Computed values

* tetragonal strontium lanthanum oxide Sr$_3$LaO$_4$ (I4/mmm): r2SCAN, for the best-conducting or the mean polarisation lowest plasmon resonance energy (max-conductivity or avg. polarization) 1.87 eV
* orthorhombic Ag$_3$SnGe$_3$SiP$_6$(101) surface (I222): r2SCAN+rVV10 (remark: may be polar) surface energy 1.1 J/m²
* orthorhombic Mg$_2$AsN$_3$ (Cmc2$_1$): HSE06 hybrid DFT computed energy band gap 4.2 eV
* elpasolite-type K$_2$LiFeF$_6$: r2SCAN, Reuss's bound at 300 K bulk modulus in the Reuss approximation at T = 300 K from the r2SCAN meta-GGA 46.4 GPa
* orthorhombic YCrGeO$_5$ (Pbam): Boltzmann equation in r2SCAN+U (remark: without scattering by spins) κ$_L$,max/κ$_L$,min at 600 K from the r²SCAN+U phonon BTE 1.46, lattice thermal conductivity along the least conductive direction at 600 K (BTE, r2SCAN+U) 3.29 W/(m K), κ$_l$,avg at T = 600 K from r²SCAN+U 4.10 W/(m K)
* chalcopyrite CuInS2 (I-42d), carriers: holes, per-atom: 0.1: r2SCAN meta-GGA superconducting T$_c$ at 0.1 holes/atom (r2SCAN) 0.0 K, T$_c$ (anisotropic, r2SCAN, 0.1 holes/atom) 0.0 K, r2SCAN electron-phonon coupling constant λ at a doping of 0.1 holes per atom 0.17, r2SCAN ω$_{ln}$ for hole doping of 0.1 per atom 13.4 meV
* tetragonal rubidium rhodium arsenide RbRh$_2$As$_2$ (I4/mmm): r2SCAN meta-GGA magnetic moment per atom 0.0 Bohr magnetons per atom
* monoclinic lithium metavanadate: r2SCAN meta-GGA volume 12 Å³ per atom
* LiMnScTi3O8 (R3m): r2SCAN meta-GGA largest atom-resolved magnetic moment 3.98 μ_B, net magnetization 0.00 T
* cubic AlHf$_4$Se$_4$S$_4$ (F$\bar{4}$3m): r2SCAN+rVV10 mass per unit volume 6.67 g/cm^3, signed distance to the hull of all other phases (positive above) 59 meV per atom, cohesion energy 5.63 eV atom⁻¹, Fermi-level density of states 0.35 per eV per atom
* cubic ordered CdTe$_{0.75}$Se$_{0.25}$ (P$\bar{4}$3m): G0W0@r2SCAN (with r2SCAN's spin-orbit coupling added) computed G0W0+SOC direct band gap 1.39 eV, computed G0W0+SOC direct–fundamental gap difference 0.00 eV
* Ca3Fe2O7 (Cmc21): r2SCAN meta-GGA (remark: the magnetic order is undecided) magnetic moment per atom 0.0 Bohr magnetons per atom
* tetragonal barium titanium nitride BaTi$_5$N$_6$ (P4/nmm): r2SCAN meta-GGA modulus of rigidity 83 GPa, elastic modulus 214 GPa
* X1-LSO: r2SCAN meta-GGA κ$_L$ along a at 300 K (BTE, r2SCAN) 3.00 W/(m K), r2SCAN lattice thermal conductivity κ$_L$ in the b direction at 300 K from the phonon Boltzmann equation 4.70 W/(m K), c-axis phonon thermal conductivity κ$_{ph}$ at T = 300 K (Boltzmann transport equation, r²SCAN meta-GGA) 3.81 W/(m K), phonon MFP at 50% of cumulative κ$_L$ at 300 K from the Boltzmann transport equation with r2SCAN 45.7 nm, κ$_L$ (avg., isotopically pure, 300 K, r2SCAN-BTE) 3.79 W/(m K), four-phonon contribution to the total scattering rate of heat-carrying phonons at 300 K (BTE, r2SCAN) 8.2 % [experimental value: Lu2SiO5 (monoclinic C, C2/c): thermal conductivity = 5.3 W/(m K) (single crystal)]
* rhombohedral Mg$_2$Cd$_2$InAsSe$_4$ (R3m), bands: hse06, direction: fastest, kelvin: 300, field: 100, length: 50: ensemble Monte Carlo (on r2SCAN's valleys corrected by HSE06) peak drift velocity v$_p$ of electrons 2.07 10⁷ cm/s, field required for 90% of maximum electron velocity 19 kV/cm, threshold field E$_{th}$ for peak electron velocity 27 kV/cm, electron drift velocity reduction from E$_{peak}$ to 2E_peak 27 %, electron drift velocity at 100 kV/cm 0.98 10⁷ cm/s, average carrier energy for electrons under a 100 kV/cm applied field 1.052 eV
* Sr6Sn2NF (Fm-3m): HSE06 hybrid DFT computed energy band gap 0.3 eV
* monoclinic gallium arsenate (GaAsO$_4$) (P2$_1$/c), (011)-oriented surface: r2SCAN meta-GGA ionization potential (IP) 8.3 eV
* monoclinic cesium lutetium gallium oxide Cs$_2$LuGaO$_4$(100) surface (Cc): r2SCAN meta-GGA surface energy 0.7 J/m²
* tetragonal gallium bismuth arsenide Ga$_4$Bi$_3$As (I$\bar{4}$2m): Meep, on r2SCAN extinction ratio of the wire grid at 365 nm 54.8 dB, transmission of the wire grid at 365 nm 59 %
* cubic ordered Hg$_{0.75}$Cd$_{0.25}$Te (P$\bar{4}$3m): r2SCAN+rVV10 magnetic moment per atom 0.0 Bohr magnetons per atom
* tetragonal magnesium nickel oxide MgNi$_3$O$_4$(110) surface (P4/mmm): r2SCAN+U surface energy 1.1 J/m²
* 2H-copper scandium oxide: HSE06 hybrid DFT computed direct gap E$_g$^dir 3.75 eV [experimental value: CuScO2 (3-layer polytype, R-3m): optical gap = 3.88 eV (powder, UV-vis absorption spectra)]
* hexagonal aluminum iridium oxide AlIrO$_3$ (P6$_3$/mmc), temperature: 300, mass of: Ir, mass: 102.9: Boltzmann equation in r2SCAN, with Ir's mass set to 102.9 orientation-averaged phonon thermal conductivity at 300 K from the Boltzmann transport equation using r²SCAN and a modified mass for one element 121.73 W/(m K), largest eigenvalue of κ$_{lat}$ (r2SCAN, phonon BTE, T = 300 K, one element's mass altered) 160.41 W/(m K), r2SCAN BTE phonon thermal conductivity κ$_{ph}$ in the direction of poorest heat conduction at 300 K, with one element assigned a different mass 44.37 W/(m K), lattice thermal conductivity anisotropy κ$_{max}$/κ$_{min}$ at 300 K with one element's mass changed (BTE, r2SCAN) 3.62, isotopically pure average lattice thermal conductivity at 300 K (r2SCAN, BTE, one element's mass changed) 122.77 W/(m K), average phonon linewidth-to-frequency ratio at 300 K from the r2SCAN Boltzmann transport equation with the mass of one element modified 0.28 %
* orthorhombic lead lanthanum indium telluride PbLaInTe$_3$ (Imm2), temperature: 600, bands: hse06, carriers: holes, doping: 19: perturbation theory (r2SCAN) ion-clamped dielectric constant passed to AMSET 14.7